## monoclinic violet tungsten oxide
HSEsol results
atomic volume: 13 Å³ per atom
measured: volume 13.13 Å³/atom (diffraction)

## zinc-blende aluminum phosphide (No. 216)
B3LYP results
atomic volume: 21 Å³ per atom